Simulation summary

tetragonal BaC2 [I4/mmm, #139]
functional: the RPA on formation and cohesion (on r2SCAN's orbitals)
formation energy in the random phase approximation: -0.20 eV atom⁻¹
cohesive energy E_coh from ACFDT-RPA: 5.53 eV atom⁻¹
experiment: formation enthalpy = -17.7 kcal/mol (298 K)

cubic Laves phase Ni2La
functional: the RPA on formation and cohesion (on r2SCAN's orbitals)
formation energy in the random phase approximation: -0.21 eV atom⁻¹
experiment: Ni2La (phase not stated): formation enthalpy = -59.9 kJ/mol

GaBe2CuTe4 [I-4, #82]
functional: the RPA on formation and cohesion (on r2SCAN's orbitals)
formation energy in the random phase approximation: -0.47 eV atom⁻¹
cohesive energy E_coh from ACFDT-RPA: 3.12 eV atom⁻¹

SrCsBr3 [Pnma, #62]
functional: the RPA on formation and cohesion (on r2SCAN's orbitals)
formation energy in the random phase approximation: -2.32 eV atom⁻¹

TiP-type HfAs [P63/mmc]
functional: the RPA on formation and cohesion (on r2SCAN's orbitals)
remark: from grey As
formation energy in the random phase approximation: -1.05 eV atom⁻¹

AlCoS3 [Pnma, #62]
functional: the RPA on formation and cohesion (on r2SCAN's orbitals)
remark: from ferromagnetic hcp Co
formation energy in the random phase approximation: -0.83 eV atom⁻¹

InCu4Y [F-43m, #216]
functional: the RPA on formation and cohesion (on r2SCAN's orbitals)
remark: from fcc In
formation energy in the random phase approximation: -0.33 eV atom⁻¹

Pt2CaSi [Cmcm, #63]
functional: the RPA on formation and cohesion (on r2SCAN's orbitals)
formation energy in the random phase approximation: -0.85 eV atom⁻¹
cohesive energy E_coh from ACFDT-RPA: 5.15 eV atom⁻¹

orthorhombic BaSi2
functional: the RPA on formation and cohesion (on r2SCAN's orbitals)
formation energy in the random phase approximation: -0.41 eV atom⁻¹
cohesive energy E_coh from ACFDT-RPA: 3.98 eV atom⁻¹
experiment: formation enthalpy = -36.6 kcal/mol, or -0.529 eV/atom (298 K)

LiAsF6 [R-3, #148]
functional: the RPA on formation and cohesion (on r2SCAN's orbitals)
formation energy in the random phase approximation: -2.56 eV atom⁻¹
cohesive energy E_coh from ACFDT-RPA: 3.64 eV atom⁻¹

La3Sc2AlO9 [C2/c]
functional: the RPA on formation and cohesion (on r2SCAN's orbitals)
formation energy in the random phase approximation: -3.72 eV atom⁻¹

RhB [I41md]
functional: the RPA on formation and cohesion (on r2SCAN's orbitals)
formation energy in the random phase approximation: -0.25 eV atom⁻¹
cohesive energy E_coh from ACFDT-RPA: 5.87 eV atom⁻¹

PdSrF6 [R-3, #148]
functional: the RPA on formation and cohesion (on r2SCAN's orbitals)
formation energy in the random phase approximation: -2.41 eV atom⁻¹
cohesive energy E_coh from ACFDT-RPA: 3.59 eV atom⁻¹

Ti2NiB3 [Pmmm]
functional: the RPA on formation and cohesion (on r2SCAN's orbitals)
remark: from hcp Ti
formation energy in the random phase approximation: -0.87 eV atom⁻¹

Cu4I3Br [I-42m, #121]
functional: the RPA on formation and cohesion (on r2SCAN's orbitals)
formation energy in the random phase approximation: -0.34 eV atom⁻¹
cohesive energy E_coh from ACFDT-RPA: 2.56 eV atom⁻¹

Sc2In [P63/mmc]
functional: the RPA on formation and cohesion (on r2SCAN's orbitals)
remark: from fcc In
formation energy in the random phase approximation: -0.39 eV atom⁻¹

Pt3Sc2Si2 [Pbam, #55]
functional: the RPA on formation and cohesion (on r2SCAN's orbitals)
formation energy in the random phase approximation: -1.20 eV atom⁻¹
cohesive energy E_coh from ACFDT-RPA: 5.99 eV atom⁻¹

BaLi4Te3 [R-3m, #166]
functional: the RPA on formation and cohesion (on r2SCAN's orbitals)
formation energy in the random phase approximation: -1.42 eV atom⁻¹
cohesive energy E_coh from ACFDT-RPA: 3.19 eV atom⁻¹

SrCu4As2 [R-3m]
functional: the RPA on formation and cohesion (on r2SCAN's orbitals)
remark: from grey As
formation energy in the random phase approximation: -0.42 eV atom⁻¹

RbSb [P212121, #19]
functional: the RPA on formation and cohesion (on r2SCAN's orbitals)
formation energy in the random phase approximation: -0.53 eV atom⁻¹
experiment: formation enthalpy = -100 kJ/mol (298.15 K, National Bureau of Standards selected value)

Cu4MgLa [F-43m, #216]
functional: the RPA on formation and cohesion (on r2SCAN's orbitals)
formation energy in the random phase approximation: -0.16 eV atom⁻¹

IrCo [P-6m2, #187]
functional: the RPA on formation and cohesion (on r2SCAN's orbitals)
remark: from ferromagnetic hcp Co
formation energy in the random phase approximation: -0.07 eV atom⁻¹

GaY2P [Cmcm, #63]
functional: the RPA on formation and cohesion (on r2SCAN's orbitals)
formation energy in the random phase approximation: -1.28 eV atom⁻¹
cohesive energy E_coh from ACFDT-RPA: 4.94 eV atom⁻¹

h-BN [P63/mmc, #194]
functional: the RPA on formation and cohesion (on r2SCAN's orbitals)
formation energy in the random phase approximation: -1.30 eV atom⁻¹
cohesive energy E_coh from ACFDT-RPA: 6.48 eV atom⁻¹
experiment: formation enthalpy = -60.7 kcal/mol (hexagonal, 298 K, combustion calorimetry), cohesive energy = 6.6 eV per atom (hexagonal)

RhScSi [Pnma, #62]
functional: the RPA on formation and cohesion (on r2SCAN's orbitals)
formation energy in the random phase approximation: -1.09 eV atom⁻¹
cohesive energy E_coh from ACFDT-RPA: 5.78 eV atom⁻¹

Heusler AlPd2Sc
functional: the RPA on formation and cohesion (on r2SCAN's orbitals)
formation energy in the random phase approximation: -0.97 eV atom⁻¹
cohesive energy E_coh from ACFDT-RPA: 4.55 eV atom⁻¹

Rh3LaB2 [P6/mmm, #191]
functional: the RPA on formation and cohesion (on r2SCAN's orbitals)
formation energy in the random phase approximation: -0.64 eV atom⁻¹

Ga3Pd4Sc [R3, #146]
functional: the RPA on formation and cohesion (on r2SCAN's orbitals)
formation energy in the random phase approximation: -0.82 eV atom⁻¹
cohesive energy E_coh from ACFDT-RPA: 4.12 eV atom⁻¹

Cr2Ti [Fd-3m, #227]
functional: the RPA on formation and cohesion (on r2SCAN's orbitals)
remark: from hcp Ti
formation energy in the random phase approximation: -0.10 eV atom⁻¹

SnCdLi2 [Fm-3m, #225]
functional: the RPA on formation and cohesion (on r2SCAN's orbitals)
remark: from white Sn
formation energy in the random phase approximation: -0.33 eV atom⁻¹

Al4PtRh3 [P4/mmm, #123]
functional: the RPA on formation and cohesion (on r2SCAN's orbitals)
formation energy in the random phase approximation: -1.06 eV atom⁻¹
cohesive energy E_coh from ACFDT-RPA: 5.49 eV atom⁻¹

YCoSi2 [R-3m]
functional: the RPA on formation and cohesion (on r2SCAN's orbitals)
remark: from ferromagnetic hcp Co
formation energy in the random phase approximation: -0.71 eV atom⁻¹